Q: What does DFT (PBEsol) give for orthorhombic Cd$_{3}$Be$_{2}$S$_{5}$ (Imm2, no. 44)?
A: The bulk modulus K is 72 GPa.

Task: estimate the r2SCAN meta-GGA result for Rh7Si (Fm-3m).
Answer: bulk modulus K 276 GPa

Q: What does r2SCAN meta-GGA give for trigonal HgAsP (P3m1, no. 156) (remark: doubtful: it relaxed to a cell whose proportions differ from the given one's by over 8%)?
A: The bulk modulus K is 25 GPa.

Task: estimate the PET-OMat-S (machine-learned potential) result for rock-salt BaO.
Answer: bulk modulus K 68 GPa
Experimentally, it has a bulk modulus of 75.4 GPa.

Q: What does r2SCAN meta-GGA give for tetragonal Co$_{2}$TiSi$_{2}$ (I4/mmm, no. 139)?
A: The bulk modulus K is 196 GPa.

Task: estimate the SevenNet-0 (machine-learned potential) result for hexagonal TiNbAlC (P$\bar{6}$m2, no. 187).
Answer: bulk modulus K 146 GPa
When TiNbAlC (alloy, P63/mmc) is measured, the bulk modulus is 183 GPa (synchrotron XRD in diamond anvil cell).

Task: estimate the PET-OMAD-S (machine-learned potential) result for rhombohedral ZnInSbTe (R3m, no. 160).
Answer: bulk modulus K 43 GPa

Q: What does SevenNet-0 (machine-learned potential) give for tetragonal CaMg$_{2}$AgSi (I4mm, no. 107)?
A: The bulk modulus K is 44 GPa.

Q: What does SevenNet-0+D3(BJ) (machine-learned potential) give for monoclinic GaAl$_{2}$Se$_{3}$ (C2/m, no. 12)?
A: The bulk modulus K is 22 GPa.

Q: What does HSE03 give for tetragonal TiZnPb$_{2}$ (P4/mmm, no. 123)?
A: The bulk modulus K is 68 GPa.

Task: estimate the GFN1-xTB (tight binding) result for cubic ordered Sn$_{0.5}$Ge$_{0.5}$ (F$\bar{4}$3m, no. 216).
Answer: bulk modulus K 65 GPa

Q: What does HSE06+D3 give for trigonal AlPSiS (P3m1, no. 156)?
A: The bulk modulus K is 33 GPa.